Simulation summary

hexagonal silicon(IV) oxide in #182, neutral oxygen interstitial, supercell of 36 atoms, under oxygen-rich conditions / DFT-PBE / formation energy 3.20 eV
tetragonal indium monobismuthide in #129 / PET-OMAD-S (machine-learned potential) / volume 29.0 Å³ per atom [experiment: volume = 29.88 Å³/atom (diffraction)]
trigonal ordered Hf0.5Zr1.5VRe3 in #156 / SevenNet-l3i5 (machine-learned potential) / shear modulus (Hill average) 10.55 GPa / Young's modulus (Hill average) 31.17 GPa / highest zone-centre vibration of the computed cell 330.6 cm⁻¹ / energy of mixing from Hf2VRe3 and Zr2VRe3 in the P63/mmc structure -0.428 meV/atom / Poisson's ratio (Hill average) 0.478
VSnS3Se in Cm / DFT (LDA) / density of states within about 0.2 eV of the Fermi level 0.516 states/eV per atom / spin polarisation near the Fermi level 38.52 % / largest spin moment on one atom 0.805 μB
tetragonal Co2NiSi6 in #139, (1 0 0) surface, film 7.5 angstroms in thickness / PET-OMat-S (machine-learned potential) / surface energy 1.54 J/m²
monoclinic tungsten(IV) oxide in #14 / DFT-PBE / mean distance from W to its 7 nearest neighbours 2.086 Å
In4Sb2AsP in P-42m / DFT-PBE / lattice constant a 6.348 Å / lattice constant c 6.375 Å
rhombohedral TiTaCN in #160, (11-20) surface, film 7.7 angstroms in thickness / DFT-PBE (remark: doubtful: it includes the strain energy of another functional's geometry) / surface energy 3.13 J/m²